With r²SCAN, we obtain for Sc2Si2O7 in P41212, tetragonal a formation enthalpy of -3.41 eV atom⁻¹.
Calculations on the samarium lutetium gold antimonide Sm2LuAu3Sb4 in I-42d, tetragonal with r²SCAN yield a rigidity modulus of 41 GPa and a Young's modulus of elasticity of 107 GPa.
With r2SCAN+U, we obtain for the iron oxide Fe11O12 in P-1, triclinic a max. atomic moment of 3.88 μ_B, a Js of 0.00 T and an energy of the lowest non-ferromagnetic order relative to the ferromagnetic state of -52 meV per magnetic atom.
With r²SCAN, we obtain for the (001) surface of CaAlCrO4 in Pnma a surface energy σ of 1.79 J/m^2.
Calculations on InGaAs2 in P-42c with r2SCAN+rVV10 yield a volume of 25.2 Å³/atom.
With r2SCAN's bands and phonons, by Fröhlich's formula, we obtain for Li2CdSiSe4 in P-421m a dimensionless Fröhlich carrier–phonon coupling (greater of αe and αh, r²SCAN phonons) of 1.8.
Calculations on TlGe2PH4Cl6 in P21 with HSE yield a calculated direct band gap of 4.14 eV.
With r2SCAN+D4, we obtain for LaSiC6 in P2/m, monoclinic a net spin moment of 0.00 μ_B/atom.
Calculations on the lanthanum platinum germanide LaPtGe in P63/mmc, hexagonal with r²SCAN yield a volume of 23.1 Å³/atom.
Calculations on CsBa5Ti17NbSb24 in Fmm2, orthorhombic with r2SCAN+rVV10 yield a net spin moment of 0.00 μ_B/atom.
With r2SCAN+rVV10, we obtain for the lithium bismuth telluride Li6Bi7Te14 in P2/m, monoclinic a rigidity modulus of 18 GPa and a Young's modulus of elasticity of 45 GPa.
With r²SCAN, we obtain for enargite-type Cu3PS4 a rigidity modulus of 39 GPa and a Young's modulus of elasticity of 102 GPa.
Calculations on LaTaON2 in Pna21, orthorhombic with r²SCAN yield a calculated direct band gap of 1.63 eV. In the lab, LaTaON2 (alloy, Imma) shows a band gap of 2.0 eV (optical measurement).
Calculations on a neutral selenium vacancy defect in scandium bismuth selenide Sc2BiSe in R-3m, rhombohedral (Se-rich limit) with r²SCAN yield an E_form of 4.48 eV.
Calculations on the (211) surface of lanthanum aluminum carbide La3AlC in Imma, orthorhombic with r²SCAN yield a surface energy σ of 0.84 J/m^2.
Calculations on Cs10ICl9 in P4/mmm, tetragonal with r2SCAN+rVV10 yield a self-trapping energy for holes of 0.51 eV, a self-trapped hole (STH) level above Ev of 1.43 eV and a hole hopping activation energy Ea of 0.03 eV.